Simulation summary

Within r2SCAN+D3(BJ), Ba4Te3Se (Pm-3m, No. 221) is found to have an εs of 13.3.

YNbO4 (I41/amd, No. 141) was studied in DFT (PBEsol), where its εs equals 13.1.

ScAlF6 (Fm-3m, No. 225) was studied in r2SCAN+D3(BJ), where its εs equals 5.7.

Within r2SCAN meta-GGA, CsC2O2 (C2/m) (+1.2% uniaxial strain along [010]) is found to have an εs of 5.9.

Within DFT (PBEsol), La2ScAlO6 (R-3) is found to have an εs of 34.0.

Within PBEsol+D3(BJ), B4 MgSe is found to have an εs of 7.1.

CuBC4N4 (P-43m, No. 215) ((001) biaxial strain, ε = -2.4%) was studied in DFT (PBEsol), where its εs equals 3.4.

RbMgTlF4 (I4mm, No. 107) ((001) biaxial strain, ε = +1.2%) was studied in r2SCAN meta-GGA, where its εs equals 14.8.

In the lab, MgSiN2 (Pna21) shows a static permittivity of 9.5 (powder). Within DFT (PBEsol), chalcopyrite MgSiN2 (I-42d, No. 122) is found to have an εs of 9.1.

Ag2B2Te3Se (C2, No. 5) was studied in DFT (PBEsol) (remark: doubtful), where its εs equals 12.7.

Within DFT (PBEsol), CsO (Cmce, No. 64) (+1.5% uniaxial deformation along [010]) is found to have an εs of 9.6.

Within r2SCAN+D4, Ga2Al2PAs3 (Fmm2, No. 42) ((001) biaxial strain, ε = -1.5%) is found to have an εs of 11.1.

Ba6S5Te (C2/m, No. 12) (strained +4.5% in shear between [001] and [010]) was studied in DFT (PBEsol), where its εs equals 16.3.

Measurements on unstrained AlP (zincblende, F-43m) find a static permittivity of 9.8. AlP (P42/mnm, No. 136) ((100) biaxial strain, ε = -1.5%) was studied in r2SCAN meta-GGA, where its εs equals 9.4.

Within r2SCAN+D4, K2Cd2F4BrCl (I4mm, No. 107) is found to have an εs of 5.3.

Within r2SCAN meta-GGA, Cd2YBiO6 (R3) is found to have an εs of 15.7.